Simulation summary

Within GW (G0W0@PBE), trigonal MgZn3O4 in P3m1 ((11-20) plane strained biaxially by +1%) is found to have a calculated band gap of 2.45 eV. In experiments on MgZn3O4 (alloy, P63mc), the band gap is 3.83 eV (film, optical absorption). Within r2SCAN, monoclinic SnSi4Ge11 in Pm ((010) plane strained biaxially by +1%) (remark: doubtful: the gap is so narrow that the bands may be crossed or inverted) is found to have a calculated band gap of 0.14 eV. zinc-blende aluminum antimonide ((111) plane strained biaxially by +1.2%) was studied in HSE06@PBE, where its calculated band gap equals 1.59 eV. In the lab, unstrained AlSb (F-43m) shows a band gap of 1.65 eV (300 K). rhombohedral MnRuO3 in R3c ((0001) plane strained biaxially by -1%) was studied in RPBE, where its calculated band gap equals 0.00 eV. Within PBEsol, orthorhombic Hg2Sn2S3Te in Pmmm is found to have a calculated band gap of 0.00 eV. ferroelectric lithium tantalate ((0001) plane strained biaxially by +1.2%) was studied in PBEsol0, where its calculated band gap equals 6.01 eV. When unstrained LiTaO3 (R3c) is measured, the band gap is 4.8 eV (powder, UV-vis diffuse reflectance). Within PBEsol, LaAg2AlO4 in C2/m (at 10 GPa) is found to have a calculated band gap of 1.35 eV. Within LDA, tetragonal Hf2NbTiO8 in P-42m ((001) plane strained biaxially by -0.75%) is found to have a calculated band gap of 0.00 eV. monoclinic In4AlGaSe3S3 in Cm ((001) plane strained biaxially by +1%) was studied in PBE+D3(BJ), where its calculated band gap equals 1.17 eV. Within PBE0@PBE, AlInN2 in P2/m (P2/m order with 67% unlike pairs) is found to have a calculated band gap of 3.06 eV. In experiments on Al0.5In0.5N (alloy, wurtzite, P63mc), the optical gap is 2.56 eV (film, sputtered on sapphire, degenerate n-type 10^20-10^21 cm-3, Burstein-Moss shifted). Within TPSS, hexagonal zirconium mononitride in P6_3/mmc (under uniaxial strain of +1% in the [0001] direction) is found to have a calculated band gap of 0.00 eV. Experimentally, unstrained ZrN (NaCl type, Fm-3m) has a band gap of 0 eV (a metal, no gap). orthorhombic Si2GeO6 in C222 ((100) plane strained biaxially by -2%) was studied in PBEsol, where its calculated band gap equals 4.69 eV. CuPt-ordered GaAlAs2 in R3m ((0001) plane strained biaxially by +1%) was studied in HSE06@PBE, where its calculated band gap equals 1.14 eV. Within SCAN, orthorhombic Pb2TeS in Imma (at the lattice parameters of In2TeS) is found to have a calculated band gap of 0.00 eV. monoclinic Ta2NbVO10 in Pm (4.5 GPa) was studied in HSE06, where its calculated band gap equals 2.78 eV. Ba2SnO4 in I4/mmm (on the lattice of Ba2PbO4) was studied in HSE06@PBE, where its calculated band gap equals 3.81 eV.